{"compound": "C6H10N22O4", "space_group": "P-1, no. 2", "system": "at p = 3 GPa", "method": "HSE06+D3(BJ)", "remark": "without LO-TO splitting", "highest phonon wavenumber at q = 0 (without LO–TO splitting) [cm^-1]": 3623, "experiment": "C6H10N22O4 (P-1) at ambient pressure: highest zone-centre phonon = 3417 cm⁻¹ (infrared)"}
{"compound": "Pb2Li2STeF2", "space_group": "P4mm, no. 99", "method": "TASK", "strong optical absorption onset E_onset at 10 μm⁻¹ [eV]": 3.887, "reflectance R at λ = 589 nm [%]": 17.31, "n at 589 nm": 2.425, "k at 589 nm": 0.000, "n at 193 nm": 1.736, "k at 193 nm": 1.839}
{"compound": "YAlCl6", "space_group": "C2, no. 5", "system": "biaxially strained by -2% in the (001) plane", "method": "rev-vdW-DF2", "electron band mass [m_e]": 1.08}
{"compound": "In4GaPSb4", "space_group": "R3m, no. 160", "method": "PET-OMat-S (machine-learned potential)", "enthalpy of formation [eV/atom]": -0.07}
{"compound": "CaScAl6", "space_group": "P4/mmm, no. 123", "system": "biaxially strained by +3% in the (001) plane", "method": "PET-OMat-S (machine-learned potential)", "strain energy per atom [meV per atom]": 14.36, "mean biaxial stress (tension positive) [GPa]": 3.866}
{"compound": "Cd4Sb2Te", "space_group": "I4/mmm, no. 139", "method": "r2SCAN", "atomic volume [A^3/atom]": 32.8}
{"compound": "Sc2FeVO6", "space_group": "R3, no. 146", "system": "biaxially strained by -2.4% in the (0001) plane", "method": "optB86b-vdW", "magnetic moment [μB/atom]": 0.52}
{"compound": "InGa4Sb5", "space_group": "Cm, no. 8", "method": "mBJ", "theoretical band-gap energy [eV]": 0.60}
{"compound": "Ir2Co8NiRu", "space_group": "C2, no. 5", "method": "PBEsol", "enthalpy of formation [eV/atom]": 0.06}
{"compound": "TiCoPtAl", "space_group": "F-43m, no. 216", "system": "uniaxial strain ∥ [001]: +2.4%", "method": "r2SCAN+rVV10", "remark": "doubtful", "strain energy per atom [meV per atom]": 3.404, "uniaxial tensile stress (negative in compression) [GPa]": 3.332}
{"compound": "W3Co2Cu3", "space_group": "P-62m, no. 189", "method": "r2SCAN", "mass density [g/cm^3]": 13.44, "mean distance to the closest neighbouring atom [angstrom]": 2.522, "unit-cell parameter a [angstrom]": 6.826, "cell length c [angstrom]": 2.633, "avg. NN distance at the W site (12 neighbors) [angstrom]": 2.642}
{"compound": "orthorhombic KAlO2", "system": "biaxially strained by -1.6% in the (001) plane", "method": "r2SCAN", "unit-cell parameter a [angstrom]": 5.332, "unit-cell edge length b [angstrom]": 10.71, "cell length c [angstrom]": 15.69, "mass density [g/cm^3]": 2.908, "mean distance to the closest neighbouring atom [angstrom]": 1.994, "minimum first-shell coordination distance d_min of O [angstrom]": 1.752, "experiment": "KAlO2 (Pbca): a = 5.439, b = 10.924, c = 15.456 Å (300 K, diffraction, on the paper's own axes)"}
{"compound": "Sn2Hg2S3Te", "space_group": "R3m, no. 160", "method": "PET-MAD-S 1.6 (machine-learned potential)", "atomic volume [A^3/atom]": 32.8}
{"compound": "β-TeO3", "method": "HSE06", "unit-cell parameter a [angstrom]": 4.959, "cell length c [angstrom]": 13.01, "mass density [g/cm^3]": 6.317, "mean distance to the closest neighbouring atom [angstrom]": 1.905, "minimum first-shell coordination distance d_min of Te [angstrom]": 1.905, "maximum first-shell bond length around tellurium [angstrom]": 1.905, "experiment": "a = 4.908, c = 13.061 Å (diffraction), density = 5.07 g/cm³"}
{"compound": "InGaMgSe4", "space_group": "R3m, no. 160", "method": "PBEsol+D3", "C33 [GPa]": 74.60, "C44 [GPa]": 5.28, "νH": 0.402, "longitudinal wave speed cL in a polycrystal [km s⁻¹]": 3.613, "shear sound speed (polycrystalline) [km s⁻¹]": 1.466, "θD from the mean sound velocity [K]": 168.6}
{"compound": "YNb2Al4", "space_group": "I4/mmm, no. 139", "method": "MACE-MPA-0 (machine-learned potential)", "C44 [GPa]": 59.72, "νH": 0.256, "longitudinal wave speed cL in a polycrystal [km s⁻¹]": 6.407, "shear sound speed (polycrystalline) [km s⁻¹]": 3.667, "θD from the mean sound velocity [K]": 457.7}
{"compound": "HgCu5", "space_group": "P-62m, no. 189", "method": "LDA", "theoretical band-gap energy [eV]": 0.00}
{"compound": "Hf3NiC", "space_group": "Cmcm, no. 63", "method": "PET-OMAD-S (machine-learned potential)", "lowest zone-center optical phonon frequency (negative if imaginary) [cm^-1]": 75.78}
{"compound": "YCoF5", "space_group": "C2/c", "method": "GAM", "magnetic moment [μB/atom]": 0.43}
{"compound": "Li2CoCrO4", "space_group": "C2/m, no. 12", "system": "uniaxial strain ∥ [001]: +1%", "method": "WC", "largest single-site spin moment (m_max) [μB]": 2.480}
{"compound": "C6H4F8N2O6", "space_group": "P-1, no. 2", "system": "+1.6% equibiaxial strain in (100), other strain components zero", "method": "G0W0+BSE", "lowest direct exciton binding energy [eV]": 5.400, "EX (lowest bright state) [eV]": 7.132, "refractive index n at 589 nm with electron-hole interaction": 1.450}
{"compound": "Y3RhAgPdGa3", "space_group": "P-6", "system": "+1.5% uniaxial strain along [11-20]", "method": "HSE06", "theoretical band-gap energy [eV]": 0.00}
{"compound": "MnBeSe2", "space_group": "I-42d, no. 122", "method": "r2SCAN", "remark": "not the ground state", "theoretical band-gap energy [eV]": 1.21}
{"compound": "In5Ga3Sb4As4", "space_group": "R3m, no. 160", "method": "PBEsol", "atomic volume [A^3/atom]": 29.2}